{"formula": "Mg2C3", "sg": "Pnnm", "xc": "HSE06", "theoretical lowest direct bandgap [eV]": 3.546, "harmonic mean of the directional hole effective masses [m_0]": 1.171, "median optical transition energy E_med [eV]": 5.982}
{"formula": "C2H6N10O2", "sg": "P-1", "case": "at 6 GPa", "xc": "LDA", "theoretical lowest direct bandgap [eV]": 3.050}
{"formula": "In₂Ge₂O₅", "sg": "P-3m1, #164", "xc": "GW (G₀W₀@r2SCAN)", "theoretical lowest direct bandgap [eV]": 0.857, "median optical transition energy E_med [eV]": 4.893}
{"formula": "Ca₄Ti₃O₁₀", "sg": "I4/mmm, #139", "case": "at 5 GPa", "xc": "HSE06", "theoretical lowest direct bandgap [eV]": 3.889}
{"formula": "BAlN2", "sg": "Pca21", "xc": "HSE06@PBE", "theoretical lowest direct bandgap [eV]": 6.032}
{"formula": "KRb3Li4Te4", "sg": "I4mm", "xc": "r²SCAN", "theoretical lowest direct bandgap [eV]": 2.927}
{"formula": "C2Cl2FNS", "sg": "P212121", "xc": "r2SCAN+D3(BJ)", "theoretical lowest direct bandgap [eV]": 3.994}
{"formula": "TlSbP₂S₆", "sg": "P2₁, #4", "experiment": "band gap = 2.34 eV (powder, diffuse reflectance)", "xc": "HSE06", "theoretical lowest direct bandgap [eV]": 3.076}